Compound & Space group & Case & Functional & Remark & ω$_{max}$(Γ) [cm⁻¹] & experimental value \\
\hline
Ta2RhCo & P4/mmm & - & PET-OMat-S (machine-learned potential) & without LO-TO splitting & 184 & - \\
Ag$_{2}$PbTiS$_{2}$Se$_{2}$ & C2 & - & PBEsol & without LO-TO splitting & 396 & - \\
BaTa$_{2}$S$_{6}$ & P$\bar{3}$1m & - & HSE12s & without LO-TO splitting & 408 & - \\
SnSi$_{4}$Ge$_{2}$C & Pm & +1% biaxial strain in the (001) plane & r²SCAN & without LO-TO splitting & 740 & - \\
RbAg$_{2}$AuS$_{2}$ & C2/m & - & PET-OMat-S (machine-learned potential) & without LO-TO splitting & 335 & - \\
rhombohedral antimony & - & +1% biaxial strain in the (11-20) plane, other dimensions held & SevenNet-l3i5 (machine-learned potential) & without LO-TO splitting & 152 & unstrained Sb (rhombohedral beta-antimony, R-3m): highest zone-centre phonon 150.1 cm⁻¹ (Raman microscopy) \\
Ag$_{2}$SnF$_{6}$ & P$\bar{3}$1m & on the lattice of Na2SnF6 & r²SCAN+D3(BJ)-ATM & without LO-TO splitting & 639 & - \\
CuNiGe3O8 & Cm & - & PBEsol & without LO-TO splitting & 707 & - \\
FrCdCl$_{3}$ & Pm$\bar{3}$m & - & PBEsol & without LO-TO splitting & 227 & - \\
AgZn$_{2}$Ga & R3m & - & HISS & without LO-TO splitting & 209 & - \\
ZrGe (zirconium monogermanide) & Cmcm & +1.5% biaxial strain in the (001) plane & HSE06 & without LO-TO splitting & 252 & - \\
KSrRhH6 & F-43m & - & PET-OMAD-S (machine-learned potential) & without LO-TO splitting & 1885 & - \\